DFT results

| compound | space group | case | theory | remark | result | experiment |
|---|---|---|---|---|---|---|
| LiAuSn2 | P-3m1, #164 | - | DFT-PBEsol | - | near-Fermi-level density of states (DOS, window half-width ≈ 0.2 eV) 0.354 states/eV per atom; average v_F 9.834 10⁵ m/s | - |
| CdIn2Se4 | P-42m | +1% biaxial strain in the (001) plane | DFT-PBEsol | - | directional harmonic mean hole mass ⟨1/m_h*⟩⁻¹ 0.814 m_e; strain energy 0.813 meV/atom; mean in-plane stress (negative in compression) 0.487 GPa | - |
| Zn4Te3S | Cm, #8 | - | DFT (LDA) | - | electron band mass 0.12 m_e | - |
| Ga2Te3 | Cc | - | DFT-PBE | - | cell volume per atom 33 Å³ per atom | - |
| Ag2PdSn | Pm | - | DFT-PBEsol | - | near-Fermi-level density of states (DOS, window half-width ≈ 0.2 eV) 0.398 states/eV per atom | - |
| Ta5HfC3Si3 | Cm | - | DFT-PBEsol | - | density ρ 11.96 g cm⁻³; mean nearest-neighbour distance 2.261 Å; a-axis lattice constant 19.79 Å; lattice parameter b 3.134 Å; c 5.535 Å; cell angle beta (conventional cell) 103.2 deg | - |
| Sc2TiAlO6 | P4/mmm, #123 | - | SevenNet-l3i5 (machine-learned potential) | - | formation energy from the elements -2.7 eV per atom | - |
| B2 FeCo | Pm-3m, #221 | - | rev-vdW-DF2 | - | cell volume per atom 11 Å³ per atom | volume 11.66 Å³/atom (diffraction) |
| Ni4TiGeO8 | F-43m, #216 | +0.75% biaxial strain in the (111) plane | DFT-PBEsol | - | highest spin magnetic moment among all atomic sites 1.519 Bohr magnetons; strain energy 1.021 meV/atom; mean in-plane stress (negative in compression) 2.159 GPa | - |
| C | R-3m | - | DFT (LDA) | without LO-TO splitting | highest optical phonon frequency at Γ 1606 cm-1 | C (diamond, Fd-3m): highest zone-centre phonon 1332 cm⁻¹ (single crystal, Raman) |
| BaSrZrTiO6 | Pmm2, #25 | - | DFT (LDA) | - | Voigt–Reuss–Hill shear modulus 90.38 GPa; Young's modulus (Voigt–Reuss–Hill average) 228.8 GPa; Poisson's ratio from the Hill-averaged bulk and shear moduli 0.266; longitudinal acoustic velocity (polycrystalline average) 6.957 km s⁻¹; transverse elastic wave velocity in the polycrystal 3.930 km s⁻¹ | - |
| MgPb | P-6m2 | - | DFT-PBEsol | - | lowest q = 0 optical phonon frequency ν_opt (minus sign if imaginary) 79.92 cm-1 | - |